Simulation summary

- brannerite CdV₂O₆: PBEsol static dielectric constant 22.3
- MgTiO₃ (space group P4mm, tetragonal): PBEsol static dielectric constant 14.5 [experiment: MgTiO3 (R-3): static permittivity = 17]
- α-Li₃N, -2% (0001) biaxial strain: r²SCAN+D4 static dielectric constant 9.4 [experiment: unstrained Li3N (P6/mmm): static permittivity = 6 (along c, infrared reflectivity)]
- Cu2AlGaSSe3 (space group P1): PBEsol (remark: doubtful) static dielectric constant 11.6
- Ba₂ZrHfO₆ (space group P4/mmm, tetragonal): PBEsol static dielectric constant 53.4
- Cs₂MgSnSe₄ (space group I4̄2m, tetragonal): PBEsol static dielectric constant 8.2
- AlSnO3 (space group P-31m): PBEsol static dielectric constant 10.5
- YAl₃O₆ (space group R3̄, rhombohedral): PBEsol static dielectric constant 12.9
- dolomite CaMgC₂O₆ (space group R3̄, rhombohedral), under uniaxial strain of +1.6% in the [112̄0] direction, other dimensions fixed: r2SCAN static dielectric constant 7.6 [experiment: unstrained CaMgC2O6 (dolomite, R-3): static permittivity = 8]
- B₂PAs (space group P3m1, trigonal), +2.4% (0001) biaxial strain: PBEsol static dielectric constant 9.6
- cubic BaZrO₃, starting from the Pm-3m structure: PBEsol static dielectric constant 72.0 [experiment: static permittivity = 43 (perovskite, 298 K)]
- Ba₂HfO₄ (space group I4/mmm, tetragonal), +0.5% (110) biaxial strain: PBEsol static dielectric constant 33.2